Task: estimate the PET-OMat-S (machine-learned potential) result for rhombohedral CuAgBr2 (R3m).
Answer: mean atomic volume 26.8 A^3/atom

Q: What does PET-OMat-S (machine-learned potential) give for tetragonal Co2ZrSi2 (I4/mmm)?
A: The mean atomic volume is 13.6 A^3/atom.

Task: estimate the PET-OMat-S (machine-learned potential) result for Ag2CeAs2 (P-3m1).
Answer: mean atomic volume 22.3 A^3/atom

Task: estimate the PBE+D3(BJ) result for triclinic InGaSe2 (P1).
Answer: mean atomic volume 24.1 A^3/atom

Q: What does DFT (PBEsol) give for trigonal In2GaAs2Sb (P3m1)?
A: The mean atomic volume is 28.4 A^3/atom.

Q: What does GFN1-xTB (tight binding) give for SnGe (F-43m)?
A: The mean atomic volume is 28.3 A^3/atom.

Task: estimate the DFT-LDA result for monoclinic Sc5InN6 (C2/m).
Answer: mean atomic volume 11.2 A^3/atom

Measurements on HfSi2 (Cmcm) find a volume of 16.23 Å³/atom (diffraction).
Q: What does PET-OMAD-S (machine-learned potential) give for ZrSi2-type hafnium disilicide?
A: The mean atomic volume is 15.9 A^3/atom.

Q: What does DFT (PBEsol) give for tetragonal Sr2TiSnO6 (P4/mmm)?
A: The mean atomic volume is 12.6 A^3/atom.

Task: estimate the DFT (PBE) result for monoclinic Ni2AlIn5 (P2/m).
Answer: mean atomic volume 20.6 A^3/atom

Q: What does DFT-LDA give for orthorhombic CsK3Ag4O4 (Imm2)?
A: The mean atomic volume is 21.8 A^3/atom.

Task: estimate the SevenNet-l3i5 (machine-learned potential) result for monoclinic GeSi2O6 (C2).
Answer: mean atomic volume 13.6 A^3/atom

As measured, Sr (Fm-3m) has a volume of 56.32 Å³/atom (diffraction).
Q: What does DFT (r2SCAN) give for cubic strontium (Sr) (Im-3m)?
A: The mean atomic volume is 55.7 A^3/atom.

Task: estimate the SevenNet-0 (machine-learned potential) result for monoclinic MgPb4Se3Te2 (Cm).
Answer: mean atomic volume 30.4 A^3/atom

Q: What does DFT (r2SCAN) give for In2Al2As3Sb (Pmm2)?
A: The mean atomic volume is 27.0 A^3/atom.

Q: What does PBEsol+D3 give for monoclinic Cs2KRbS6 (Cm)?
A: The mean atomic volume is 28.6 A^3/atom.

Q: What does PET-OMat-S (machine-learned potential) give for tetragonal FeCoNi (I4mm)?
A: The mean atomic volume is 11.1 A^3/atom.

Q: What does MACE-MPA-0 (machine-learned potential) give for monoclinic Nb2Mo3 (C2/m)?
A: The mean atomic volume is 16.6 A^3/atom.

Experimentally, KMgF3 (Pm-3m) has a volume of 12.67 Å³/atom (diffraction).
Q: What does DFT (r2SCAN) give for cubic perovskite potassium magnesium fluoride?
A: The mean atomic volume is 12.5 A^3/atom.

Task: estimate the PET-OMAD-S (machine-learned potential) result for trigonal In3P2As (P3m1).
Answer: mean atomic volume 26.3 A^3/atom

Task: estimate the MACE-MPA-0 (machine-learned potential) result for orthorhombic Ti8C3N (C222).
Answer: mean atomic volume 13.2 A^3/atom

Task: estimate the DFT-LDA result for Hg7Se2Te5 (Cm).
Answer: mean atomic volume 32.0 A^3/atom

Q: What does DFT (PBEsol) give for tetragonal TiZrCN (P4/mmm)?
A: The mean atomic volume is 11.1 A^3/atom.

Q: What does MACE-MPA-0 (machine-learned potential) give for ReCoSi2 (P21)?
A: The mean atomic volume is 12.4 A^3/atom.